DFT results

## KI [Fm-3m], -1.5% uniaxial strain along [110]
DFT (PBEsol) results
remark: without LO-TO splitting
highest zone-center phonon: 102 cm-1
experimental value: KI (Fm-3m): highest zone-centre phonon = 101 cm⁻¹ (film, far-infrared transmission)

## orthorhombic TiSi2O6 [C222, #21]
DFT (PBE) results
remark: without LO-TO splitting
highest zone-center phonon: 1130 cm-1

## orthorhombic Ba3B2P4 [P2_12_12_1, #19]
DFT (PBEsol) results
remark: without LO-TO splitting
highest zone-center phonon: 1162 cm-1

## orthorhombic VTi2NbSi8 [Amm2, #38]
PET-OMAD-S (machine-learned potential) results
remark: without LO-TO splitting
highest zone-center phonon: 472 cm-1